Compound & Space group & System & measured & Method & Remark & Result \\
\hline
AlO$_{3}$Y & P2$_{1}$/m, #11 & - & - & TPSS & - & computed E$_{g}$ (direct) 4.886 eV \\
TaGaSeCl4 & C2 & -1% uniaxial strain along [100] & - & M05-2X & - & computed E$_{g}$ (direct) 4.958 eV \\
BP & P$\bar{6}$m2, #187 & -3% uniaxial strain along [1-100], other dimensions held & BP (F-43m): smallest direct gap 4.25 eV (film, photo- and electroreflectance) & HISS & - & computed E$_{g}$ (direct) 1.383 eV \\
zinc-blende SiGe & F-43m & +1% uniaxial strain along [110] & - & HSEsol & - & computed E$_{g}$ (direct) 2.396 eV \\
SrBi2O4 & R-3m & +1.5% uniaxial strain along [11-20] & - & CAM-B3LYP & - & computed E$_{g}$ (direct) 6.406 eV \\
CdNa$_{2}$O$_{4}$Zr & I$\bar{4}$, #82 & - & - & DD-r2SCANH & - & computed E$_{g}$ (direct) 6.154 eV \\
ordered Cs$_{0.5}$Li$_{0.5}$ZnP & P$\bar{3}$m1, #164 & - & - & HSEsol & - & computed E$_{g}$ (direct) 1.826 eV \\
CdSO4 & Cmcm & - & - & MN15-L & - & computed E$_{g}$ (direct) 4.458 eV \\
BaGeSr & F$\bar{4}$3m, #216 & - & - & AM05 & doubtful: the gap is so narrow that the bands may be crossed or inverted & computed E$_{g}$ (direct) 0.108 eV \\
ordered Ga$_{0.25}$Al$_{0.75}$N & R3m, #160 & at 4 GPa & Ga0.25Al0.75N (alloy, wurtzite, P63mc): band gap 5.25 eV (film, 300 K, deep-UV photoluminescence) & vdW-DF-C09 & - & computed E$_{g}$ (direct) 3.398 eV \\
F$_{6}$K$_{2}$NaRh & Fm$\bar{3}$m, #225 & - & - & HSE06@PBE & - & computed E$_{g}$ (direct) 4.426 eV \\
Hf$_{2}$PtS$_{6}$ & P$\bar{3}$m1, #164 & +2% uniaxial strain along [11-20] & - & HSE06+D3 & - & computed E$_{g}$ (direct) 2.169 eV; E$_{strain}$ 3.955 meV per atom; uniaxial stress (tension positive) 3.007 GPa \\
ClKO$_{2}$ & Cmcm, #63 & - & - & HISS+SOC & - & computed E$_{g}$ (direct) 5.666 eV \\
dehydroxylated pyrophyllite (Al$_{2}$O$_{11}$Si$_{4}$) & P$\bar{1}$, #2 & +1.5% uniaxial strain along [010], other dimensions held & - & r2SCAN+D3(BJ) & - & computed E$_{g}$ (direct) 4.930 eV \\
Bi$_{4}$GeTe$_{7}$ & P$\bar{3}$m1, #164 & - & band gap 0.21 eV (electrical resistivity) & DD-r2SCANH & - & computed E$_{g}$ (direct) 0.906 eV \\
AsB$_{2}$Sb & R3m, #160 & - & - & DD-RSH-CAM & - & computed E$_{g}$ (direct) 1.877 eV \\
Al$_{4}$NSb$_{3}$ & I$\bar{4}$2m, #121 & +3% uniaxial strain along [110] & - & HSE03+SOC & - & computed E$_{g}$ (direct) 0.571 eV; E$_{strain}$ 6.333 meV per atom; uniaxial stress (tension positive) 2.900 GPa \\
Na2CdZn3AlGaS8 & P1 & - & - & AM05 & - & computed E$_{g}$ (direct) 2.343 eV \\
ordered Ge$_{0.625}$Si$_{0.375}$ & Pm, #6 & - & - & HSE06 hybrid DFT & - & computed E$_{g}$ (direct) 0.853 eV \\
Al2Ge2O7 & C2/m & - & - & DFT-LDA & - & computed E$_{g}$ (direct) 3.903 eV \\
CdCl$_{2}$F$_{2}$Rb$_{2}$ & I4/mmm, #139 & at 6 GPa & - & DD-RSH-CAM+SOC & - & computed E$_{g}$ (direct) 8.226 eV \\
AlAsSZn & R3m, #160 & -3.6% biaxial strain in the (0001) plane, other dimensions held & - & PBEsol+D3(BJ) & - & computed E$_{g}$ (direct) 1.310 eV \\
BaMgO$_{2}$ & P4/nmm, #129 & - & - & B3PW91 & - & computed E$_{g}$ (direct) 4.675 eV \\
GaAl2N3 & Immm & at 2 GPa & GaAl2N3 (alloy, P63mc): band gap 4.87 eV (film, optical transmittance and reflectance) & DSH & - & computed E$_{g}$ (direct) 4.935 eV \\